crystal  symmetry  case  method  remark  heat of formation [eV/atom]  measured
Fe5Pd  P-3m1  -  MACE-MPA-0 (machine-learned potential)  not the ground state  0.15  -
Dy6Fe2Al  Immm  -  GGA-PBE  -  -0.13  -
ScCu2InO4  C2/m  -  MACE-MPA-0 (machine-learned potential)  -  -1.87  -
AgMnMo2O8  P2/c  -  PBE+U  -  -1.80  -
MgGa2As2  R-3m  -  r²SCAN  -  -0.43  -
K6NbAsSe8  R3  -  GGA-PBEsol  -  -0.92  -
Hf3Si3P8  C2  -  rSCAN  doubtful: it includes the strain energy of another functional's geometry  -0.44  -
Mo6PtSi  Pm-3  -  r²SCAN  doubtful: it includes the strain energy of another functional's geometry  -0.23  -
BaLaSi4  P2/m  -  DFT-LDA  doubtful: it includes the strain energy of another functional's geometry  -0.52  -
Zn5HgS6  P3m1  -  GGA-PBEsol  -  -0.71  -
BP  P-6m2  initial structure: WC type  MACE-MPA-0 (machine-learned potential)  doubtful: it includes the strain energy of another functional's geometry  1.04  BP (F-43m): formation enthalpy = -115 kJ/mol (give or take 0.024, from β-rhombohedral boron and white phosphorus, at 298 K, by fluorine combustion calorimetry)
ordered In2S1.5Te1.5  P2/m  -  PBE+D3(BJ)  -  -0.39  -